First-principles data

[DFT (PBE)] MnSn2 [I4/mcm], (101) surface, 10.3 Å film: WF = 4.34 eV
[DFT (PBEsol)] ordered PbS0.5Se0.5(110) surface [P4/mmm], 6.0 Å film: calculated energy gap = 1.24 eV [measured: bulk PbS0.5Se0.5 (alloy, Fm-3m): band gap = 0.33 eV (300 K)]
[DFT (PBE)] Ga3NPAs [P3m1]: ΔE_f = -0.15 eV per atom
[DFT (PBEsol)] ThGeO4(001) surface [I4_1/a], 14.3 Å film: surface energy σ = 1.01 J/m²